Simulation summary

Within PBEsol, In<sub>4</sub>P<sub>2</sub>AsSb in Cm is found to have a calculated gap between filled and empty levels of 0.000 eV.
TaNbAu4 in Cmmm was studied in PET-OMat-S (machine-learned potential), where its volume equals 17.5 Å³/atom.
Within MACE-MPA-0 (machine-learned potential), Pd in Fm-3m is found to have a volume of 15.5 Å³/atom. Measurements on it find a volume of 14.71 Å³/atom (diffraction).
Within r²SCAN+rVV10, In substituting for Bi (site 4 of 4) in Bi8Te3 in C2/m (1 in 24) is found to have a lattice constant a of 7.741 Å, a lattice constant b of 4.451 Å, a lattice constant c of 22.35 Å, a mean distance from the doped site to its 3 nearest neighbours of 2.953 Å and a change in volume per atom of -0.415 %.
Neutral F at an interstitial site in In<sub>3</sub>AlP<sub>3</sub>As in Cm (relative to the pure elements, supercell of 32 atoms) was studied in SevenNet-l3i5 (machine-learned potential), where its defect formation energy equals -2.82 eV.
Within vdW-DF-C09, a two-dimensional crystal of TaVMo<sub>2</sub>O<sub>11</sub> in R3m (2-layer stack) is found to have a cleavage energy of 0.73 J/m2.
Within r2SCAN, neutral N at an interstitial site in BaAgZn<sub>2</sub> in R-3m (relative to the pure elements, supercell of 32 atoms) is found to have a defect formation energy of -0.49 eV.
In<sub>2</sub>AlAs<sub>3</sub> in P6<sub>3</sub>mc was studied in BLYP, where its calculated gap between filled and empty levels equals 0.159 eV.
Within HSE06, a Zn atom occupying a Cd lattice site (site 4 of 4) in MgCd<sub>2</sub>S<sub>3</sub> in Cm (substituted fraction x = 1/12) is found to have a calculated widest gap near the Fermi level of 2.803 eV and a calculated gap between filled and empty levels of 2.803 eV.
Within rMS-RPBEl, a (110) film of ScPtSn (about 9 Å thick, with Au for the outermost Pt) is found to have a work function of 4.07 eV.
O substituting for N (site 1 of 3) in Nb3WCN3 in P3m1 (1 in 12) was studied in HSE06, where its substitution energy equals -1.38 eV.
Within MACE-MPA-0 (machine-learned potential), BaCu<sub>2</sub>O<sub>2</sub> in I4<sub>1</sub>/amd is found to have a volume of 16.9 Å³/atom. In the lab, it shows a volume of 16.48 Å³/atom (diffraction).
Within r²SCAN+SOC, neutral C at an interstitial site in Pt<sub>9</sub>Sn<sub>2</sub>Bi in P4/mmm (calculated in a cell of 24 atoms) is found to have a density of states within about 0.4 eV of the Fermi level of 0.471 states/eV per atom.
Within PBEsol, ScTi<sub>2</sub>Ru<sub>3</sub> in P4/mmm is found to have an elastic constant C33 of 366.1 GPa, an elastic constant C44 of 76.31 GPa, a Poisson's ratio (Hill average) of 0.295, a longitudinal speed of sound in a polycrystal of 6.303 km/s, a transverse speed of sound in a polycrystal of 3.397 km/s and an elastic Debye temperature of 460.8 K.
Within HSE06, TiCoPtGa (100) in I-4m2 (7.7 Å thick film) (remark: doubtful: it includes the strain energy of another functional's geometry) is found to have a surface energy of 2.50 J/m2.
Within LDA, Hf<sub>7</sub>TiC<sub>8</sub> in C2/m is found to have a density of states within about 0.4 eV of the Fermi level of 0.153 states/eV per atom.